Measurements on LiGaO2 (Pna21) find a volume of 10.75 Å³/atom (diffraction). beta-lithium gallate was studied in rVV10, where its mean atomic volume equals 11.1 A^3/atom.
Experiment gives LiInS2 (Pna21) a band gap of 3.57 eV (298 K). orthorhombic lithium thioindate (r2SCAN-optimized structure) was studied in LC-ωPBE, where its calculated E$_{g}$^dir equals 8.26 eV.
AlB2-type vanadium diboride was studied in PBE0, where its C33 equals 585 GPa, its C44 equals 252 GPa and its C66 equals 314 GPa.
As2O5 in P212121 was studied in PBE0, where its calculated bandgap equals 4.48 eV.
Experiment gives LiB3O5 (Pna21) a = 8.478, b = 7.398, c = 5.22 Å (98 K, diffraction, on the paper's own axes). LBO (lithium triborate) was studied in revPBE (remark: it relaxed far from the starting structure), where its a-axis lattice constant equals 9.688 Å, its b lattice parameter equals 7.653 Å and its c equals 4.865 Å.
In experiments on FeAl (Pm-3m), the volume is 12.32 Å³/atom (diffraction). Within r2SCAN-L, CsCl-type iron monoaluminide is found to have a mean atomic volume of 12.1 A^3/atom.
Experiment gives Cu3SbSe4 (I-42m) a formation enthalpy of -178.6 kJ/mol, or -0.2314 eV/atom (powder, 298 K, EMF). Within vdW-DF-cx, Cu3SbSe4 in I-42m is found to have a formation enthalpy of -0.13 eV per atom.
Measurements on TlPbI3 (Cmcm) find a volume of 40.81 Å³/atom (diffraction). Within OFR2, thallium lead iodide in Cmcm, No. 63 is found to have a mean atomic volume of 40.0 A^3/atom.